compound	space group	case	observed	method	remark	result
ε-Fe2N-type W₂C	-	Mg_W center, 1 out of 18	-	DFT-HSE06	-	average DOS within approximately ±0.4 eV of the Fermi level 0.372 states/eV per atom
TiRh₂	Cmmm	(100) surface, 7.6 Å thick film	-	rev-vdW-DF2	-	average DOS within approximately ±0.2 eV of the Fermi level 0.784 states/eV per atom
MnPdS₂	R3̄m	(112̄0) surface, 6.2 Å thick film	-	vdW-DF2	-	electron work function 4.97 eV
ordered Sr₀.₅Ca₀.₅Bi₃	P4/mmm	In_Bi center (next to 8 Bi and 4 Sr), 1 out of 24	-	AM05	doubtful: it includes the strain energy of another functional's geometry	substitution energy 0.05 eV
Hf4ZnN2	P21/m	neutral N interstitial, 28-atom cell, from the pure elements	-	PET-OMat-S (machine-learned potential)	-	formation energy -1.39 eV
Ti₃WRu₄	R3̄m	-	-	r²SCAN+SOC	-	average DOS within approximately ±0.2 eV of the Fermi level 0.953 states/eV per atom
Mo₂Ru₃Ni	P6̄m2	(112̄0) surface, 8.2 Å thick film	-	DFT-r2SCAN	doubtful	electron work function 4.12 eV
PbSb2O6-type MnSb₂O₆	-	(112̄0) surface, 7.8 Å thick film	-	DFT-r2SCAN	-	CBM depth below vacuum 5.93 eV
LaFeSi₃	I4mm	-	-	WC	-	average DOS within approximately ±0.4 eV of the Fermi level 0.468 states/eV per atom
orthorhombic PbZrO₃	-	-	-	DFT-HSE06	-	ΔHf -2.54 eV/atom
zircon-type YbVO₄	-	-	-	DFT-PBEsol	4f levels left out; 4f moments left out	highest spin moment of any atom 0.000 Bohr magnetons
Fe₃Al₂Si₃	P1̄	-	band gap = 0.18 eV (polycrystal, Arrhenius plot of resistivity)	HSEsol	-	calculated largest gap near EF 0.951 eV; calculated energy gap between occupied and unoccupied states 0.951 eV
RhPdNiAl	F-43m	(110) surface, 8.4 Å film	-	DFT (LDA)	-	net spin moment 0.19 μB per atom
Ti₅AuIn₄	P4/mmm	-	-	DFT-PBEsol	-	average DOS within approximately ±0.4 eV of the Fermi level 0.922 states/eV per atom
ordered In₀.₅Al₀.₅P₀.₅As₀.₅	Cm	V_Al⁰ center (next to 1 As and 3 P), 36 atoms per supercell	-	DFT-r2SCAN	doubtful: the moment doesn't fit the electron count, so bands are partly filled on this k-mesh	net μ_spin per cell 1.501 Bohr magnetons; highest spin moment of any atom 0.299 Bohr magnetons
Pd5Au2Sb	C2/m	neutral O interstitial, 32-atom cell, from the pure elements	-	MACE-MPA-0 (machine-learned potential)	-	formation energy 0.82 eV